Simulation summary

With optB86b-vdW+U, we obtain for MgZnSSe (R3m, rhombohedral) (-2.4% biaxial strain in the (10-10) plane) an energy relative to the unstrained cell of 8.070 meV/atom and a mean in-plane stress, positive in tension of -2.312 GPa. Calculations on TiRhAs (F-43m, cubic) with PET-OMAD-S (machine-learned potential) (remark: without LO-TO splitting) yield a top optical phonon of 245 cm⁻¹. Calculations on CuAgIn₂S₂Se₂ (P1, triclinic) with hybrid DFT (HSE06) yield a density of 5.228 g/cm³, a mean distance to the nearest neighbour of 2.438 Å, a lattice constant a of 5.841 Å, a lattice constant b of 5.846 Å, a lattice constant c of 7.097 Å and a mean distance from Ag to its 4 nearest neighbours of 2.608 Å. With PET-MAD-S 1.6 (machine-learned potential), we obtain for Y₆Mg₂AlIn₃ (I4mm, tetragonal) a shear modulus (Hill average) of 24.57 GPa, a Young's modulus (Hill average) of 63.90 GPa, an elastic constant C11 of 102.5 GPa, an elastic constant C12 of 11.79 GPa, an elastic constant C13 of 45.86 GPa and an elastic constant C33 of 67.96 GPa. With hybrid DFT (HSE06), we obtain for NbTa₃CN₃ (P3m1, trigonal) an energy of formation of -1.05 eV per atom. Calculations on Zn₂CdTeO₆ (R3, rhombohedral) with DFT (r2SCAN) yield a static permittivity of 14.9. Calculations on HgZnSe₂ (Pmc2₁, orthorhombic) with Stillinger-Weber (force field) yield a volume of 25.3 Å³ per atom. Calculations on AgInGeO₄ (I-4, tetragonal) with DD-RSH-CAM yield a calculated band gap of 4.08 eV. In experiments on Ta (Im-3m), the Poisson's ratio is 0.342 (fiber), the longitudinal speed of sound is 4159 m/s (293 K), the transverse speed of sound is 2.07 km/s (ultrasonic) and the Debye temperature is 247 K. With DFT (r2SCAN), we obtain for Ta (Pm-3n, cubic) a Poisson's ratio (Hill average) of 0.349, a longitudinal speed of sound in a polycrystal of 4.292 km/s, a transverse speed of sound in a polycrystal of 2.067 km/s and an elastic Debye temperature of 261.4 K. Calculations on half-Heusler LiZnP (at 3 GPa) with ωB97X yield a calculated smallest direct gap of 7.420 eV. Calculations on InGaAlN3 (P3m1) (at 10 GPa) with DFT (r2SCAN) yield a lowest optical phonon at the zone centre (negative if imaginary) of 90.37 cm⁻¹, a mean lattice thermal conductivity at 300 K of 80.92 W/(m K), a lattice thermal conductivity across the c axis at 300 K of 98.25 W/(m K), a lattice thermal conductivity along the c axis at 300 K of 46.26 W/(m K) and a mean lattice thermal conductivity at 300 K with a single isotope of each element of 83.86 W/(m K). Experiment gives YSi2 (P6/mmm) a volume of 17.53 Å³/atom (diffraction). Calculations on YSi₂ (Fddd, orthorhombic) with DFT-PBEsol yield a volume of 18.7 Å³ per atom.